Calculated properties

At the PBEsol level, TiRh₂NiB [P4/mmm, tetragonal] shows a calculated band gap of 0.00 eV.
According to r2SCAN, Mo₅Ru₃ [Cmmm, orthorhombic] (cell parameters taken from Ta₅Ru₃) has a mean distance to the nearest neighbour of 2.652 Å and a mean distance from the Mo site to its 8 nearest neighbours of 2.755 Å.
According to LDA, SnO2 [Ama2] has a calculated band gap of 2.25 eV. As measured, SnO2 (phase not stated) has a band gap of 3.5 eV (approximate value, undoped n-type).
According to LDA, B₂AsSb [R3m, rhombohedral] has a volume of 15.5 Å³ per atom.
According to LDA, SnZr₂S₃Se₃ [P3m1, trigonal] has a volume of 22.5 Å³ per atom.
According to LAK, Sn2GeSi9 [P3m1] has a volume of 23.1 Å³ per atom.
At the WC level, CsNa₂BN₂ [I4/mmm, tetragonal] shows a mean electron mass of 0.36 electron masses.
At the LDA level, GaAl2BSb4 [Pm] shows a volume of 25.4 Å³ per atom.
According to r2SCAN, CaB₂HfO₆ [R3̄c, rhombohedral] ((0001)-plane biaxial strain: -3.6%, cell clamped out of plane) (remark: without LO-TO splitting) has a top optical phonon of 1317 cm⁻¹.
At the LDA level, Rb₂HfCl₂I₄ [C2/m, monoclinic] shows a mean electronic relative permittivity of 3.909 and a long-wavelength refractive index (mean over directions) of 1.977.
At the HSE06 level, ScIrCo4 [F-43m] shows an energy of formation of -0.30 eV per atom.
According to PBEsol, SrSi2 [P4332] (remark: without LO-TO splitting) has a top optical phonon of 420 cm⁻¹.
According to PBEsol, Al₄P₂AsSb [P4̄2m, tetragonal] has a bulk modulus of 73 GPa.
At the HSE06 level, Ti₂WAl [P4/mmm, tetragonal] shows a volume of 16.0 Å³ per atom.
At the HSE06 level, SiC (silicon carbide) [C2/m, monoclinic] (under uniaxial strain of -1.2% in the [100] direction) shows a calculated band gap of 0.94 eV. As measured, unstrained SiC (phase not stated) has a band gap of 3.0 eV (298 K).
At the r2SCAN level, CaVB₄ [P6/mmm, hexagonal] shows a resistivity from phonons at 300 K (in the basal plane) of 18.05 μΩ cm, a resistivity from phonons at 300 K (along c) of 46.85 μΩ cm, an electron-phonon coupling constant λ of 0.444 and an electrons' mean free path at 300 K of 6.089 nm.
At the TM level, Hf₂SnTe₃H₆ [Cm, monoclinic] shows a density of states within about 0.4 eV of the Fermi level of 0.326 states/eV per atom.
According to r2SCAN, RhAg [P-3m1] has a density of 11.35 g/cm³, a mean distance to the nearest neighbour of 2.689 Å, a lattice constant a of 2.767 Å, a lattice constant c of 9.303 Å and a mean distance from the Ag site to its 12 nearest neighbours of 2.836 Å.
According to LDA, CoMn₈ [I4/mmm, tetragonal] (cell parameters taken from CoNi₈) has a density of states within about 0.2 eV of the Fermi level of 1.613 states/eV per atom and a largest spin moment on one atom of 0.000 μB.
At the HISS level, Ag₃PS₄ (silver thiophosphate) [Pmn2₁, orthorhombic] shows a calculated smallest direct gap of 2.827 eV. In experiments on it, the optical gap is 2.43 eV (at room temperature, by diffuse reflectance).
At the AM05 level, RuCu [Amm2, orthorhombic] shows an energy of formation of 0.29 eV per atom.
At the LDA (VWN) level, BaNi₃Li₂ [P6/mmm, hexagonal] (cell parameters taken from BaNi₃Zn₂) shows a net moment of 0.00 μB per atom.
According to HSE06, ZnGa₃ [P6̄m2, hexagonal] (cell parameters taken from ZnAl₃) has a lowest optical phonon at the zone centre (negative if imaginary) of -32.27 cm⁻¹.
At the rMS-RPBEl level, LuLi₅F₈ [I4̄m2, tetragonal] shows a volume of 10.4 Å³ per atom.